Simulation summary

HfPtSe4 [P2/m], at 6 GPa by PBE -> theoretical band-gap energy 0.00 eV
CoRu [Pm-3m], on the lattice of CoFe by WC -> theoretical band-gap energy 0.00 eV
ordered WSe1.5S0.5, 2D form, +1.2% biaxial strain in its plane by HSE06@PBE -> theoretical band-gap energy 2.00 eV
FeI3O9 [P63], +2.4% uniaxial strain along [0001], other dimensions held by optB88-vdW (remark: not the ground state; doubtful) -> theoretical band-gap energy 0.82 eV [measured: unstrained FeI3O9 (P63): band gap 2.1 eV (powder, optical absorption)]